{"compound": "Hf2Zr2As", "space_group": "P-3m1", "method": "r²SCAN", "calculated energy band gap [eV]": 0.0}
{"compound": "HfCu4Zn", "space_group": "F-43m", "method": "LDA", "DOS near EF (about ±0.2 eV) [states/eV per atom]": 0.185}
{"compound": "TiNbVN3", "space_group": "Cm", "method": "LDA", "DOS near EF (about ±0.2 eV) [states/eV per atom]": 0.585}
{"compound": "AlVO4", "space_group": "C2/m", "method": "SOGGA11", "remark": "doubtful", "electron effective mass m* [m0]": 4.70}
{"compound": "FrCdCl3", "space_group": "Pm-3m", "method": "GGA-PBEsol", "wavenumber of the lowest-lying optical phonon at the Brillouin zone centre (negative if imaginary) [cm^-1]": 45.78, "ε∞ (isotropic average)": 3.695, "mean long-wavelength refractive index": 1.922, "optical anisotropy Δn (ne − no)": 0.000}
{"compound": "CuAl2-type CuIn2", "method": "r²SCAN", "DOS near EF (about ±0.2 eV) [states/eV per atom]": 0.371}
{"compound": "WRu3", "space_group": "Cmmm", "system": "keeping the WMo3 lattice", "method": "LDA", "DOS near EF (about ±0.2 eV) [states/eV per atom]": 1.839, "average electron speed at the Fermi level [10⁵ m/s]": 2.690}
{"compound": "Ta7NbPt2", "space_group": "Amm2", "method": "HSE", "calculated energy band gap [eV]": 0.0}
{"compound": "ordered Cs0.5Na0.5C", "space_group": "Pmmn", "method": "PET-OMat-S (machine-learned potential)", "cell volume per atom [A^3/atom]": 24}
{"compound": "BeCdZn2Te4", "space_group": "Cm", "method": "r²SCAN", "εs": 10}
{"compound": "PbGeSi2O8", "space_group": "Immm", "method": "r²SCAN", "remark": "without LO-TO splitting", "maximum zone-center phonon frequency (no LO-TO splitting) [cm^-1]": 882}
{"compound": "HfZn2", "space_group": "P6/mmm", "method": "r²SCAN", "ΔHf [eV per atom]": -0.3}
{"compound": "Na3SbS4", "space_group": "I-43m", "method": "HSE", "calculated energy band gap [eV]": 3.2}
{"compound": "In2AuBi3", "space_group": "Cm", "method": "MS1", "calculated energy band gap [eV]": 0.0}
{"compound": "Ga4Al2As5P", "space_group": "Cm", "method": "GGA-PBEsol", "remark": "doubtful", "εs": 13}
{"compound": "rutile GeO2", "space_group": "P42/mnm", "system": "+2% uniaxial strain along [110]", "method": "GGA-PBEsol", "εs": 15, "measured": "unstrained GeO2 (P42/mnm): static permittivity 14.5 (single crystal, in the basal plane, infrared reflectance)"}
{"compound": "Sn6S2Se3Te", "space_group": "C2/m", "method": "GGA-PBEsol", "bulk modulus B [GPa]": 54}
{"compound": "Ba4SbTe2I", "space_group": "I4/mmm", "method": "r²SCAN", "remark": "without LO-TO splitting", "maximum zone-center phonon frequency (no LO-TO splitting) [cm^-1]": 122}
{"compound": "Ca3SiO5", "space_group": "P-43m", "system": "on the lattice of Ca3GeO5", "method": "r²SCAN", "nearest-neighbor distance averaged over all atoms [Å]": 2.000, "average distance from the Si site to its 4 nearest neighbors [Å]": 1.638}
{"compound": "La2PtCu", "space_group": "Amm2", "method": "HSE", "wavenumber of the lowest-lying optical phonon at the Brillouin zone centre (negative if imaginary) [cm^-1]": 69.69}
{"compound": "InGa4P2Sb3", "space_group": "I-4m2", "system": "keeping the InGa4P2As3 lattice", "method": "r²SCAN", "nearest-neighbor distance averaged over all atoms [Å]": 2.425, "average distance from the Sb site to its 4 nearest neighbors [Å]": 2.505}
{"compound": "SbTe", "space_group": "I4/mmm", "method": "HSEsol", "cell volume per atom [A^3/atom]": 30}
{"compound": "Ba2N2F", "space_group": "C2/c", "method": "r²SCAN", "DOS near EF (about ±0.2 eV) [states/eV per atom]": 0.369}
{"compound": "HfSn2S6", "space_group": "R-3", "system": "at a pressure of 0.5 GPa", "method": "PET-OMAD-S+D3(BJ) (machine-learned potential)", "cell volume per atom [A^3/atom]": 21}